Simulation summary

Within PBEsol, MgCd3S2Se2 (#38) is found to have a computed bandgap energy of 1.08 eV.
Within r2SCAN, YAlO3 (#167) (ε_[0001] = +1%, uniaxial) is found to have a computed bandgap energy of 5.76 eV.
Within r2SCAN, CoNiGeSi (#6) (ε_[100] = -0.8%, uniaxial) is found to have a computed bandgap energy of 0.00 eV.
Within optB88-vdW, ZrSiC2 (#156) is found to have a computed bandgap energy of 0.64 eV.
Within r2SCAN, SnWO5 (#107) (at 12 GPa) is found to have a computed bandgap energy of 2.45 eV.
Within GLLB-SC, SrO (#129) is found to have a computed bandgap energy of 6.61 eV. Experimentally, SrO (Fm-3m) has a band gap of 5.8 eV.
VTaC2 (P-6m2) was studied in PBE, where its computed bandgap energy equals 0.00 eV.
Within HSE06@PBE, Ba2PbZrO6 (#123) is found to have a computed bandgap energy of 3.09 eV.
In2AlAs3 (#119) ((110) biaxial strain, ε = -3.6%) was studied in GW (G0W0@PBE), where its computed bandgap energy equals 0.78 eV.
Y2Al3BN6 (#8) (at 6 GPa) was studied in r2SCAN, where its computed bandgap energy equals 2.53 eV.
CaAl2ZrO6 (#123) (with the lattice vectors of SrAl2ZrO6) was studied in GW (G0W0@PBE), where its computed bandgap energy equals 3.11 eV.
Within LDA, TiS2 (#164) ((0001) biaxial strain, ε = -1.2%) is found to have a computed bandgap energy of 0.00 eV. As measured, unstrained TiS2 (P-3m1) has a band gap of 0.2 eV (approximate, degenerate semiconductor).
TaVO5 (P21/m) (-3% uniaxial strain along [100], other dimensions held) was studied in HSEsol, where its computed bandgap energy equals 2.86 eV.
Within RPBE, AuSn2 (#139) is found to have a computed bandgap energy of 0.00 eV. Experiment gives AuSn2 (Pbca) a band gap of 0 eV (a metal, no gap).
zinc-blende CdS (F-43m) was studied in GW (G0W0@PBE), where its computed bandgap energy equals 2.18 eV. Experimentally, it has a band gap of 2.42 eV (sphalerite, 298 K).
MgZn3O4 (#38) (ε_[010] = -3%, uniaxial) was studied in HSE06@PBE, where its computed bandgap energy equals 2.95 eV. In experiments on Mg0.25Zn0.75O (alloy, wurtzite, P63mc), the band gap is 3.8 eV (film, 300 K, optical absorption).